First-principles data

We ran SCAN+rVV10 on MgCu2SiSSe3 (Cm) (-0.8% biaxial strain in the (001) plane) and found that its calculated minimum direct energy gap is 1.387 eV.
We ran DD-RSH-CAM on beta-PbO (No. 57) ([010] axis strained uniaxially by +1%) and found that its calculated minimum direct energy gap is 3.595 eV and its optical transition energy (median) is 6.378 eV. In experiments on unstrained PbO (P4/nmm), the smallest direct gap is 2.84 eV (300 K, optical absorption).
When BaSr2CaS4 (Cmmm) (-2% biaxial strain in the (001) plane) is calculated with HSE06, the calculated minimum direct energy gap is 3.160 eV, the m$_h$* (harmonic average over directions) is 0.537 mₑ, the energy relative to the unstrained structure is 7.450 meV per atom and the average in-plane stress (tensile positive) is -2.202 GPa.
When 4H-SiC (No. 186) (sheared by +1.2% between the [1$\bar{1}$00] and [0001] axes) is calculated with rMGGAC, the calculated minimum direct energy gap is 4.046 eV. When unstrained SiC (cubic, F-43m) is measured, the smallest direct gap is 6.0 eV (300 K).
When ScGe$_2$SbTe$_5$ (No. 156) is calculated with HSE06, the calculated minimum direct energy gap is 0.663 eV.
When Hg$_3$AsI$_3$ (No. 6) is calculated with HSE12, the calculated minimum direct energy gap is 1.272 eV and the m$_h$* (harmonic average over directions) is 0.184 mₑ.
We ran LDA (VWN) on Br (No. 64) and found that its calculated minimum direct energy gap is 1.280 eV.
When delafossite LaCuO2 (R-3m) (+3% biaxial strain in the (11-20) plane) is calculated with TASK, the calculated minimum direct energy gap is 3.377 eV.
We ran LDA on C$_{13}$H$_{11}$Br$_2$N$_2$Sb (No. 8) (biaxial ε$_∥$ = +1.6%, (001) plane) and found that its calculated minimum direct energy gap is 2.048 eV.
We ran r²SCAN+D4 on C2H4N2S2 (P21/c) (at 3 GPa) and found that its calculated minimum direct energy gap is 2.429 eV.
When Na$_4$Y$_2$ScInS$_8$ (No. 12) (biaxial ε$_∥$ = +3%, (100) plane) is calculated with r2SCAN, the calculated minimum direct energy gap is 1.605 eV.
We ran HISS on C3S8 (P-1) (at 6 GPa) and found that its calculated minimum direct energy gap is 2.657 eV.
We ran HSE06 on In$_5$AlGa$_2$PAs$_7$ (No. 6) (biaxial ε$_∥$ = -3%, (100) plane) and found that its calculated minimum direct energy gap is 0.873 eV, its energy relative to the unstrained structure is 19.80 meV per atom and its average in-plane stress (tensile positive) is -4.075 GPa.
We ran HSE06 on monoclinic Y2InGaAl3N7 (Cm, no. 8) and found that its calculated minimum direct energy gap is 3.007 eV.
When C$_{18}$H$_{12}$N$_4$ (No. 2) (at 2 GPa) is calculated with v2-sregTM, the calculated minimum direct energy gap is 1.391 eV.
We ran N12 on Al$_7$PSb$_6$ (No. 119) and found that its calculated minimum direct energy gap is 0.872 eV.
When SiGe$_4$C$_3$ (No. 121) is calculated with HSE06, the calculated minimum direct energy gap is 1.068 eV.
We ran r²SCAN50 on CaO (Pm-3m) (at 6 GPa) and found that its calculated minimum direct energy gap is 8.398 eV. Experimentally, CaO (NaCl type, Fm-3m) at ambient pressure has a smallest direct gap of 6.88 eV (single crystal, 2 K, direct gap at X point).
We ran MVS on hexagonal CrSi$_2$ (biaxial ε$_∥$ = +0.75%, (0001) plane) and found that its calculated minimum direct energy gap is 0.482 eV. As measured, unstrained CrSi2 (P6222) has a smallest direct gap of 0.67 eV (optical absorption).
We ran HSE06 on HgMg$_3$S$_3$Te (No. 160) and found that its calculated minimum direct energy gap is 0.943 eV.
We ran LDA on ordered Sr$_{0.25}$Ca$_{0.75}$O$_3$ (No. 5) and found that its calculated minimum direct energy gap is 2.228 eV.
When BiAs$_2$InSe$_2$Te$_4$ (No. 6) ((001) plane strained biaxially by +3%, remaining dimensions unchanged) is calculated with sX-LDA, the calculated minimum direct energy gap is 0.554 eV.
We ran RS-DDH on Ba2ScBiO6 (Fm-3m) and found that its calculated minimum direct energy gap is 3.969 eV.
When W$_7$O$_6$F$_{30}$ (No. 148) is calculated with PBEsol, the calculated minimum direct energy gap is 3.067 eV.